Computed values

CaGeN2 in R-3m was studied in DFT-PBE, where its density equals 5.06 g/cm³, its energy above competing phases equals 286 meV/atom and its cohesive energy equals 4.37 eV/atom.
HfPdSb in Pnma was studied in DFT-PBE, where its density equals 11.44 g/cm³, its energy above competing phases equals 66 meV/atom, its cohesive energy equals 4.85 eV/atom and its states at Fermi level equals 0.36 per eV per atom.
Within DFT-HSE06, zinc-blende AlP in F-43m is found to have a calculated band gap of 2.28 eV. As measured, AlP (F-43m) has a band gap of 2.45 eV (300 K).
K3MoO3 in R-3 was studied in DFT-r2SCAN, where its volume equals 20.1 Å³ per atom.
Within DFT-PBEsol, NiHfS2 in P3m1 is found to have a formation energy of -1.26 eV per atom.
Within DD-r2SCANH with spin-orbit coupling, Li2WSe4 in I-42m is found to have a calculated band gap of 2.63 eV.
Within DFT-r2SCAN, Ca2CrSbO6 in P2_1/c is found to have a volume of 11.5 Å³ per atom.
CsLiThSe3 in Cmcm was studied in DFT-r2SCAN, where its density equals 5.25 g/cm³, its energy above competing phases equals -38 meV/atom and its cohesive energy equals 4.48 eV/atom.
Cs3LaF6 in C2/m was studied in DFT-r2SCAN, where its volume equals 25.6 Å³ per atom.
RbAg2PS4 in I-42m was studied in r2SCAN+rVV10, where its formation energy equals -0.59 eV per atom.
Within DFT-r2SCAN, V4ReGaC4 in P-6m2 is found to have a net magnetic moment of 0.00 μB per atom.
V2Re3Ru2Al3 in P4/mmm was studied in DFT-r2SCAN, where its bulk modulus equals 253 GPa.
Within DFT-r2SCAN, Cs2CrSnCl6 in I4/mmm is found to have a volume of 29.9 Å³ per atom.
Within PBE+U, Mn3O(CN2)2 in P-3m1 is found to have an electronic permittivity of 4.61, a lowest optical vibration at Γ of 45 cm⁻¹ and a highest vibration at Γ, with the longitudinal shift of 2189 cm⁻¹.
CoMn2O5(OH) in Pmn2_1 was studied in r2SCAN+rVV10, where its bulk modulus equals 220 GPa.
Rb2NaGdCl6 in P2_1/c was studied in r2SCAN+rVV10, where its density equals 3.20 g/cm³, its energy above competing phases equals 9 meV/atom and its cohesive energy equals 3.97 eV/atom.
BeHBO3 in P2_1 was studied in DFT-r2SCAN, where its formation energy equals -2.35 eV per atom.
CeNiCu in Pnma was studied in DFT-r2SCAN, where its states at Fermi level equals 1.154 per eV per atom.
Within DFT-r2SCAN, Li3Mn2GeP in P4mm is found to have a net magnetic moment of 0.00 μB per atom.
Within DFT-r2SCAN, MnCoRuSi in F-43m is found to have a net magnetic moment of 1.01 μB per atom. In experiments on MnCoRuSi (alloy, Fm-3m), the saturation moment per atom is 0.98 μB (3 K, vibrating sample magnetometry).
Within r2SCAN+U, ferroferric oxide in C2/m is found to have a largest atomic moment of 3.89 μB, a magnetisation of 0.00 T and a lead of parallel spins over the best other order of -98 meV per magnetic atom. In experiments on Fe3O4 (Fd-3m), the ordered moment is 3.6 μB (single crystal, for Fe, 298 K, B (octahedral) site, possibly 1.2% Ti, room temperature uncertain). In experiments on Fe3O4 (magnetite, Fd-3m), the saturation magnetisation is 0.603 T (298 K).
Rb3Sb2Br9 in P-3m1 was studied in r2SCAN+rVV10, where its density equals 4.07 g/cm³, its energy above competing phases equals 14 meV/atom and its cohesive energy equals 2.80 eV/atom.
Within DFT-r2SCAN, rubidium ozonide in P2_1 (species: O2, start: crystal) is found to have a mass that the first step gives off as O2 of 12.0 %.
SrCu4As2 in R-3m was studied in DFT-PBE, where its volume equals 17.3 Å³ per atom. Experimentally, it has a volume of 17.08 Å³/atom (diffraction).